Calculated properties

formula & symmetry & case & experiment & method & result \\
\hline
TiO$_2$ (titanium oxide) & #152 & +1.2% biaxial strain in the (0001) plane & unstrained TiO2 (P42/mnm): volume = 10.40 Å³/atom (diffraction) & GFN1-xTB (tight binding) & volume 17 Å³ per atom \\
hexagonal WC & #187 & on the lattice of WN & - & DFT-PBEsol & mean distance to the nearest neighbour 2.183 Å; mean distance from the C site to its 6 nearest neighbours 2.183 Å \\
wurtzite InP & #186 & - & InP (P63mc): band gap = 1.42 eV (nanostructure, 300 K, photoluminescence) & hybrid DFT (HSE06) & theoretical band gap 1.4 eV \\
Mn2Sb2Ga2O9 & Pbam & - & - & PBE+U & energy of formation -2.0 eV per atom \\